First-principles data

When C14 Laves phase ThMn2 (applied [0001]–[1-100] shear of +3%) is calculated with LDA, the magnetization M is 1.46 Bohr magnetons per atom. When KLi2BN2 in I4/mmm (+1% biaxial strain in the (110) plane) is calculated with LDA, the calculated VBM–CBM gap is 3.39 eV. We ran GGA-PBE on TaTiN2 in #44 ((010)-plane biaxial strain: +3%, cell clamped out of plane) and found that its mean nearest-neighbor separation is 2.232 Å, its smallest first-neighbour distance of tantalum is 2.231 Å and its longest Ta–neighbour distance in the first coordination sphere is 2.232 Å. When Mn2BiBr in P3m1 is calculated with HSEsol, the magnetization M is 0.00 Bohr magnetons per atom. When Ga4Al3As7 in #8 (Cm ordering, 43% unlike pairs) is calculated with r²SCAN, the E_rel (reference: Cm ordering, 48% unlike pairs) is -0.260 meV per atom. When pyrochlore Gd2Mo2O7 (+0.5% uniaxial strain parallel to [001]) is calculated with PET-OMat-S (machine-learned potential), the average volume per atom is 13.1 Å³/atom. We ran PBEsol0 on SiC2 in P-3m1 (-0.5% biaxial strain in the (0001) plane) and found that its calculated VBM–CBM gap is 1.41 eV. When Cr6Fe16Si7 in #225 is calculated with GGA-PBE, the largest local spin magnetic moment μ_spin is 1.850 Bohr magnetons. We ran PBEsol+U on ilmenite-type MnNiO3 (under biaxial strain of +1.6% in the (0001) plane) and found that its largest local spin magnetic moment μ_spin is 2.965 Bohr magnetons. Experiment gives unstrained MnNiO3 (R-3) an ordered moment of 2.2 μB (for Mn, neutron diffraction). We ran revPBE on Ca2CoAg in #123 and found that its average volume per atom is 23.6 Å³/atom. We ran HSE06@PBE on In2GaAlO6 in R3 and found that its calculated smallest direct gap is 3.780 eV. When CsCl-type LaCd is calculated with r²SCAN+rVV10, the density of states within about 0.2 eV of the Fermi energy is 1.305 states/eV per atom, the Fermi-surface average of vF is 3.032 10⁵ m/s, the isotropic shear modulus μ (Hill approximation) is 19.96 GPa, the Hill-averaged Young's modulus is 52.44 GPa, the single-crystal elastic constant C11 is 58.44 GPa and the single-crystal elastic constant C12 is 41.02 GPa. We ran GGA-PBE on Ni2Ge in Pnma and found that its density of states within about 0.4 eV of the Fermi energy is 0.493 states/eV per atom. When Sn4S2SeTe in #12 (under biaxial strain of +1% in the (100) plane) is calculated with PET-OMat-S (machine-learned potential), the average volume per atom is 27.7 Å³/atom. When beryllium in #194 is calculated with GGA-PBE, the density of states within about 0.2 eV of the Fermi energy is 0.059 states/eV per atom, the polarization-averaged intraband plasma energy is 5.655 eV, the in-plane Drude plasma frequency is 6.056 eV, the bare c-axis plasma frequency ωp,c is 4.752 eV, the ρ × λ (directional average) is 19.41 10⁻¹⁶ Ω m² and the product of resistivity and electron mean free path in the ab plane is 17.31 10⁻¹⁶ Ω m². When calcite-type gallium borate ((0001)-plane biaxial strain: +2.4%, cell clamped out of plane) is calculated with r²SCAN, the strain energy per atom is 17.70 meV per atom and the mean in-plane stress σ∥ (positive = tensile) is 13.39 GPa. When Pb3Ge2Te5 in #166 is calculated with GGA-PBEsol, the harmonic mean of the directional hole effective masses is 0.103 m_e. We ran GW (G0W0 from PBE) on CaFCl in P4/nmm (+1.5% biaxial strain in the (001) plane) and found that its calculated VBM–CBM gap is 8.88 eV. When Ti3VSi3Ge in #6 is calculated with GGA-PBE, the density of states within about 0.2 eV of the Fermi energy is 0.624 states/eV per atom. We ran LDA on BaPbHf2O6 in #38 and found that its formation energy is -3.26 eV atom⁻¹. When GaAlAsSb in #156 is calculated with SevenNet-0 (machine-learned potential), the formation energy is -0.29 eV atom⁻¹. When MnVAs2Br2 in #6 (applied [010]–[001] shear of +1.5%) is calculated with GGA-PBEsol, the magnetization M is 0.66 Bohr magnetons per atom. We ran revPBE+D3(BJ) on cadmium(II) sulfide in #160 (remark: doubtful: it includes the strain energy of another functional's geometry) and found that its structural energy difference relative to the P63mc form is 0.14 meV per atom. When ScTaP2 in #164 is calculated with GGA-PBE, the density of states within about 0.2 eV of the Fermi energy is 0.323 states/eV per atom. We ran LDA on Sn3CdSe4 in #12 and found that its density of states within about 0.4 eV of the Fermi energy is 0.096 states/eV per atom. When Sc2Ti2O7 in #12 (-0.75% uniaxial strain parallel to [100]) is calculated with MACE-MPA-0 (machine-learned potential), the average volume per atom is 13.5 Å³/atom. We ran GGA-PBEsol on lanthanum zinc titanate in #148 and found that its average volume per atom is 12.1 Å³/atom. As measured, La2ZnTiO6 (P21/c) has a volume of 12.33 Å³/atom (diffraction). We ran r²SCAN on BeSnCTe in #24 and found that its average volume per atom is 19.4 Å³/atom. When Li5AgCl6 in #164 is calculated with PET-MAD-S 1.6 (machine-learned potential), the isotropic shear modulus μ (Hill approximation) is 19.71 GPa, the Hill-averaged Young's modulus is 50.03 GPa, the single-crystal elastic constant C11 is 61.15 GPa, the single-crystal elastic constant C12 is 21.49 GPa, the single-crystal elastic constant C13 is 22.48 GPa and the single-crystal elastic constant C33 is 70.19 GPa. We ran GGA-PBEsol on Mg2WGeO6 in R3 (remark: doubtful) and found that its harmonic mean of the directional hole effective masses is 1.534 m_e. When a 2D sheet of ZrTiSnSe6 (in-plane εxx = εyy = -1.2%) is calculated with HSE06, the calculated VBM–CBM gap is 0.88 eV. When Be3ZnO4 in #6 is calculated with GGA-PBEsol (remark: without LO-TO splitting), the maximum zone-center phonon frequency (no LO-TO splitting) is 872 1/cm.